When NaAgAu2F8 (I422) is calculated with HSE06 hybrid DFT, the calculated bandgap energy is 2.9 eV. We ran HSE06@PBE on Zr2IrAuSn2 (R3m) and found that its calculated bandgap energy is 1.5 eV. When the (100) surface of Cd4HgTe5 (I-4) (10.3 Å film) is calculated with PBE0@PBE, the calculated bandgap energy is 2.4 eV. As measured, bulk Cd4HgTe5 (alloy, F-43m) has a band gap of 1.05 eV (300 K, optical transmission). When a (100) slab of NaAg2SbS4 (I-42m) (9.1 Å slab) is calculated with HSE06@PBE, the calculated bandgap energy is 2.0 eV. We ran vdW-DF2 on a (100) slab of CoCuGe2 (Pmn21) (7.0 Å slab) and found that its calculated bandgap energy is 0.0 eV. When a 2D sheet of NbSe2 (niobium diselenide) (R-3m) (N = 3 layers) is calculated with optB88-vdW, the calculated bandgap energy is 0.0 eV. As measured, bulk NbSe2 (2H, P63/mmc) has a band gap of 0 eV (a metal, no gap). We ran HSE06@PBE on InAl2As2Sb (Imm2) and found that its calculated bandgap energy is 1.3 eV. We ran PW91+SOC on a (11-20) slab of GePbCSn (R3m) (4.1 Å slab) and found that its calculated bandgap energy is 0.5 eV.